Calculated properties

Pt in Fm-3m
functional: PET-OMAD, Reuss's bound at 300 K, on a structure that the potential relaxed and DFT didn't
bulk modulus B: 258 GPa
measured: bulk modulus 278.3 GPa (298 K, isothermal)

zinc blende cadmium(II) sulfide
functional: PET-OMAD, Reuss's bound at 300 K, on a structure that the potential relaxed and DFT didn't
bulk modulus B: 59 GPa
measured: CdS (P63mc): bulk modulus 60.7 GPa

alpha-strontium orthophosphate, structure relaxed at the r²SCAN level
functional: RPA
bulk modulus B: 101 GPa
measured: bulk modulus 89.5 GPa (powder, room-temperature synchrotron XRD in multianvil press to 20 GPa)

hcp erbium metal
functional: r2SCAN+rVV10
bulk modulus B: 46 GPa
measured: bulk modulus 41.1 GPa (measurement temperature between 1 and 300 K)

Mn7SiO12 in I4_1/acd
functional: revPBE
bulk modulus B: 155 GPa

L12 ScAl3 in Pm-3m
functional: rev-vdW-DF2
bulk modulus B: 88 GPa
measured: bulk modulus 99 GPa (L1_2, 298 K)

hexagonal close-packed technetium
functional: SCAN
bulk modulus B: 332 GPa
measured: bulk modulus 288 GPa (X-ray diffraction in a diamond anvil cell to 67 GPa)

chalcopyrite CuGaS2 in I-42d
functional: vdW-DF3-opt2, under hydrostatic pressure
bulk modulus B: 81 GPa
measured: bulk modulus 94 GPa (chalcopyrite)

NbN in Fm-3m
functional: OFR2
bulk modulus B: 328 GPa
measured: bulk modulus 292 GPa (single crystal, from measured single-crystal elastic constants)

rutile manganese difluoride
functional: r²SCAN
bulk modulus B: 96 GPa
measured: bulk modulus 89.81 GPa (rutile, 298 K, adiabatic, Hill average from single-crystal elastic constants, ultrasonic pulse)

monoclinic sodium nickelate
functional: HSE
bulk modulus B: 127 GPa
measured: bulk modulus 119.6 GPa (monoclinic Jahn-Teller distorted layered, 290 K, high-pressure neutron powder diffraction)

dinickel silicide in Pnma
functional: r2SCANh, Reuss's bound, as under hydrostatic pressure
bulk modulus B: 189 GPa
measured: bulk modulus 147 GPa (orthorhombic Pbnm, x-ray diffraction)

chalcopyrite zinc silicon diphosphide
functional: vdW-DF-cx
bulk modulus B: 91 GPa
measured: bulk modulus 97.5 GPa (powder)

CaZn2 in Imma
functional: revTPSS
bulk modulus B: 51 GPa

half-Heusler ZrCoSb in F-43m
functional: PBE+U
bulk modulus B: 137 GPa
measured: bulk modulus 135 GPa

AlB2-type vanadium diboride
functional: LDA
bulk modulus B: 316 GPa
measured: bulk modulus 286 GPa

YAG (Y3Al5O12) in Ia-3d
functional: r2SCANh
bulk modulus B: 191 GPa
measured: bulk modulus 178.2 GPa (ceramic)

CaFeSi2O6 hedenbergite
functional: HSE06, Reuss's bound, as under hydrostatic pressure
bulk modulus B: 100 GPa
measured: bulk modulus 119 GPa (hedenbergite, K' assumed 4, DAC powder XRD)

alpha-trimanganese tetroxide
functional: r2SCAN+rVV10
bulk modulus B: 149 GPa
measured: bulk modulus 137 GPa (hausmannite, powder, isothermal, K' assumed 4, diamond anvil cell XRD)

hexagonal close-packed magnesium metal
functional: GGA-PBE
bulk modulus B: 36 GPa
measured: bulk modulus 35.5 GPa (hcp, 298 K, self-consistent average of single-crystal elastic constants)

Be4Si2O7(OH)2 in Cmc2_1
functional: LAK
bulk modulus B: 83 GPa
measured: bulk modulus 70 GPa (bertrandite, single crystal, isothermal, static compression)

dipotassium magnesium dicarbonate in R-3m
functional: vdW-DF3-opt2, Reuss's bound, as under hydrostatic pressure
bulk modulus B: 56 GPa
measured: bulk modulus 57 GPa (single crystal, synchrotron single-crystal XRD in a diamond-anvil cell)

ferrite (elemental iron)
functional: GGA-PBEsol
bulk modulus B: 227 GPa
measured: bulk modulus 162 GPa (high-pressure X-ray diffraction)

B1 ytterbium monotelluride
functional: HSE
bulk modulus B: 38 GPa
measured: bulk modulus 46 GPa (powder, high-pressure X-ray diffraction)